Calculated properties

crystal; symmetry; system; functional; result; expt.
LiI₃·2H₂O; P1; -; hybrid DFT (HSE06); calculated smallest direct gap 2.67 eV; -
lead hafnate; R3c; -; hybrid DFT (HSE06); calculated smallest direct gap 4.02 eV; PbHfO3 (perovskite, Pbam): band gap = 3.4 eV (optical measurement)
K₂CuBAs₂; C2/m; -; hybrid DFT (HSE06); calculated smallest direct gap 1.92 eV; -
LiSi(CN₂)N; P3m1; -; hybrid DFT (HSE06); "calculated smallest direct gap 3.84 eV; density 2.49 g/cm³; E_hull (compound itself excluded from the hull) 252 meV atom⁻¹"; -
CsLi(N3)2; P21/m; -; r²SCAN+rVV10; calculated smallest direct gap 4.43 eV; -
CaLu₂Po₄; P2/m; -; hybrid DFT (HSE06); calculated smallest direct gap 0.98 eV; -
RbMgAlF₆; Imma; -; hybrid DFT (HSE06); calculated smallest direct gap 9.11 eV; -
K2TlBi2; Pnma; -; r²SCAN+rVV10; calculated smallest direct gap 0.80 eV; -
strontium lanthanum aluminate; I4mm; -; DFT (r2SCAN); calculated smallest direct gap 3.73 eV; -
Cs₂NaAlSb₂; Ibam; -; r²SCAN+rVV10; calculated smallest direct gap 1.59 eV; -
Cs2HfF6; P-3m1; -; hybrid DFT (HSE06); calculated smallest direct gap 9.57 eV; -
LiCu₃S₂; R3m; -; hybrid DFT (HSE06); "calculated smallest direct gap 0.95 eV; density 5.00 g/cm³"; -
K₃MoH₉; P6₃/mmc; -; hybrid DFT (HSE06); calculated smallest direct gap 5.41 eV; -
lanthanum oxytelluride; I4/mmm; -; hybrid DFT (HSE06); calculated smallest direct gap 3.05 eV; -
MgBeTe₂; I4̄2d; -; hybrid DFT (HSE06); calculated smallest direct gap 2.86 eV; -
lead iodide; Pn3̄m; -; r²SCAN+rVV10; calculated smallest direct gap 1.05 eV; PbI2 (P-3m1): band gap = 2.4 eV (approximate)
SiClF2; P21/c; -; hybrid DFT (HSE06); calculated smallest direct gap 2.92 eV; -
cesium tin fluoride; R3c; -; hybrid DFT (HSE06); calculated smallest direct gap 4.64 eV; -
CsTiCuAs₂; I4̄m2; no spin; DFT (r2SCAN); calculated smallest direct gap 1.27 eV; -
RbNbCl₆; R3̄; -; hybrid DFT (HSE06); calculated smallest direct gap 3.37 eV; -
CuGa2PSe2; I-4m2; -; hybrid DFT (HSE06); "calculated smallest direct gap 1.28 eV; density 5.03 g/cm³; E_hull (compound itself excluded from the hull) 11 meV atom⁻¹"; -
boron nitride; Immm; -; hybrid DFT (HSE06); calculated smallest direct gap 6.01 eV; BN (hexagonal layered, P63/mmc): smallest direct gap = 6.36 eV (film, 300 K, photocurrent excitation spectroscopy)
RbHIBr; Ima2; -; hybrid DFT (HSE06); calculated smallest direct gap 4.92 eV; -
indium oxyiodide; Cmcm; -; vdW-DF3-opt2; calculated smallest direct gap 1.12 eV; -